{"formula": "Cd7S5Se2", "sg": "I-4m2", "xc": "GGA-PBEsol", "electron effective mass [m_e]": 0.09}
{"formula": "Co3Pt2Cu3", "sg": "P4mm", "xc": "GGA-PBEsol", "magnetic moment per atom [Bohr magnetons per atom]": 0.71}
{"formula": "lutetium zinc lead carbide (Lu6ZnPbC2)", "sg": "P4/mmm, #123", "xc": "PET-MAD-S 1.6 (machine-learned potential)", "volume [A^3/atom]": 20.9}
{"formula": "Heusler MnPd2Sb", "sg": "Fm-3m, #225", "case": "+1.6% uniaxial strain along [001]", "xc": "GGA-PBEsol", "volume [A^3/atom]": 16.1, "measured": "unstrained MnPd2Sb (Fm-3m): volume = 16.48 Å³/atom (diffraction)"}
{"formula": "In2AlAs2Sb", "sg": "Imm2, #44", "xc": "AM05", "remark": "without LO-TO splitting", "maximum zone-center phonon frequency (no LO-TO splitting) [cm^-1]": 331}
{"formula": "Cu3Al2", "sg": "C2/m", "xc": "GGA-PBE", "electronic DOS in a window of about ±0.2 eV centered on the Fermi energy [states/eV per atom]": 0.206}
{"formula": "Co3Cu intermetallic", "sg": "I4/mmm, #139", "xc": "PET-OMat-S (machine-learned potential)", "volume [A^3/atom]": 11.1}
{"formula": "InGa4P5", "sg": "R3m", "case": "at 1 GPa", "xc": "SCAN", "electron effective mass [m_e]": 0.21}